According to GFN1-xTB (tight binding), nickel monosilicide (NiSi) (Fm-3m) has a mean atomic volume of 14.5 Å³/atom. As measured, NiSi (Pnma) has a volume of 12.10 Å³/atom (diffraction).
According to DFT (LDA), PbSiPAs (R3m) has a calculated band gap Eg of 0.00 eV.
At the PET-OMAD-S+D3(BJ) (machine-learned potential) level, ordered Hf0.5Zr0.5O2 (Pmmn) (pressure: 1.5 GPa) shows a mean atomic volume of 10.7 Å³/atom.
At the DFT (LDA) level, Ta6AlSi (Pm-3) shows an average DOS within approximately ±0.2 eV of the Fermi level of 1.290 states/eV per atom.
At the DFT-PBE level, PdTa (P4/nmm) shows a basal-plane resistivity scaling figure of merit (ρ0λ) of 9.973 10⁻¹⁶ Ω m² and a ρλ along the c-axis of 19.06 10⁻¹⁶ Ω m².
According to hybrid DFT (HSE06), a freestanding sheet of ordered W0.5Mo0.5Te2 has a calculated lowest direct band-gap energy E_dir of 1.538 eV.
At the DFT-PBE level, VWO4 (Pmn21) ((010) in-plane biaxial strain of +3%, no out-of-plane cell relaxation) shows a mean distance to the closest neighbouring atom of 1.948 angstrom, a shortest V–neighbor distance in the first coordination shell of 1.929 angstrom and a maximum first-shell V–neighbour separation r_max of 2.124 angstrom.
At the rVV10 level, MoWS2Te2 (P-6m2) shows a single-crystal elastic constant C44 of 14.99 GPa and a ν (Hill average) of 0.249.
At the vdW-DF-C09 level, AlRuBi2O6 (R-3) shows a net magnetic moment μ of 0.10 μ_B/atom.
At the DFT-PBE level, AlGaO3 (R3m) shows an enthalpy of formation of -1.79 eV per atom.
At the r2SCAN+D4 level, Bi2Cs (Fd-3m) shows a mean atomic volume of 38.6 Å³/atom.
At the rev-vdW-DF2 level, rhombohedral germanium monoselenide (R3m) shows a ΔE relative to the B1 phase of -11.72 meV/atom.
According to MACE-MPA-0 (machine-learned potential), ZrTaC2 (Pmm2) (+0.5% biaxial strain in the (010) plane) has an energy relative to the unstrained structure of 0.899 meV/atom and an average in-plane stress (tensile positive) of 2.267 GPa.
At the rev-vdW-DF2 level, MoTiW2Se8 (Pmm2) (pressure: 1.5 GPa) shows a mean atomic volume of 20.6 Å³/atom.
According to DFT-PBE, VBiSe4 (Cmmm) (remark: doubtful: it includes the strain energy of another functional's geometry) has an enthalpy of formation of -0.22 eV per atom.
According to PET-OMat-S (machine-learned potential), MoP (P-6m2) has a mean atomic volume of 14.5 Å³/atom. In the lab, it shows a volume of 14.35 Å³/atom (diffraction).